Computed values

Cu2ClI (space group Pmc21) by SevenNet-l3i5 (machine-learned potential) -> formation energy -0.31 eV/atom
HfPtS4 (space group P2/m), +1.6% biaxial strain in the (001) plane by GW (G₀W₀@LDA) -> calculated smallest direct gap 1.558 eV
marcasite-type RuP2 (space group Pnnm) by r2SCAN0 -> calculated band gap 1.91 eV; vs measured: band gap = 1.0 eV (powder, 300 K, handbook value)
Sc3InN4 (space group P4/mmm), uniaxial strain ε = +2% along [100] by PET-MAD-S 1.6 (machine-learned potential) -> volume 11.8 Å³/atom
GeSi2O6 (space group C222), +0.8% uniaxial strain along [001] by vdW-DF-cx -> energy relative to the unstrained cell 0.198 meV/atom, uniaxial stress, positive in tension 0.534 GPa
Cs2SnPCl (space group P-6m2) by PET-OMat-S (machine-learned potential) -> bulk modulus 18 GPa
TaNbP2 (space group P4/mmm) by r2SCAN -> density 8.640 g/cm³, mean distance to the nearest neighbour 2.525 Å, lattice constant a 3.570 Å, lattice constant c 5.063 Å, mean distance from the P site to its 6 nearest neighbours 2.527 Å
In3Ga2AlN6 (space group Cm) by PBEsol -> hole mass (harmonic mean over directions) 0.280 m_e
SnGeHf2O8 (space group Cmm2) by PBE -> mean electron effective mass 0.40 m_e
InTe (indium(II) telluride) (space group R3m) by PBE+D3(BJ) (remark: without LO-TO splitting) -> highest zone-center phonon frequency 201 cm-1
InGaPSb (space group Pmm2), (001)-plane biaxial strain: +1% by PBE+D3(BJ) -> volume 27.3 Å³/atom
Cd6SeSTe4 (space group P3), +2.4% uniaxial strain along [1-100] by r2SCAN -> mean transverse strain -0.847 %
Hf3TiSe8, ultrathin sheet, in-plane uniaxial ε = +1%, ⊥ shortest lattice translation, other dimensions kept constant by PBE -> electron affinity 5.23 eV
PbLa2Cu2O6 (space group I4/mmm) by SevenNet-0 (machine-learned potential) -> volume 13.8 Å³/atom
H2CdSnO4 (space group Pm) by PBEsol -> calculated smallest direct gap 1.055 eV
In3GaP3As (space group R3m), (0001)-plane biaxial strain: +2% by MACE-MPA-0+D3(BJ) (machine-learned potential) -> volume 25.9 Å³/atom
WTa2 (space group P-3m1) by EAM (force field) -> volume 17.2 Å³/atom
TaW3GeSi7 (space group Cm), uniaxial strain ε = +3% along [010] by PBE -> energy relative to the unstrained cell 9.856 meV/atom, uniaxial stress, positive in tension 7.692 GPa
Cs2LiInI6 (space group P4/mmm) by PBEsol -> volume 41.0 Å³/atom
Ru2Co3Ni3 (space group P4mm) by PBE -> net magnetic moment 1.00 μB/atom
Fe2GaN3 (space group Imm2), +2.4% biaxial strain in the (100) plane by WC -> density of states within about 0.2 eV of the Fermi level 0.680 states/eV per atom
CaHfO3 (calcium hafnium oxide) (space group Pm-3m), fixed SrHfO3 cell by CHGNet 0.3.0 (machine-learned potential) -> lowest optical phonon at the zone centre (negative if imaginary) -170.4 cm⁻¹
RuCu3 (space group P4/mmm), +1.5% shear, axes [110] and [001] by PBEsol -> density of states within about 0.2 eV of the Fermi level 0.797 states/eV per atom, mean Fermi velocity 4.255 10⁵ m/s, energy relative to the unstrained cell 0.877 meV/atom, shear stress 1.565 GPa
Mn4VO8 (space group C2/m) by PBE+U -> net magnetic moment 1.31 μB/atom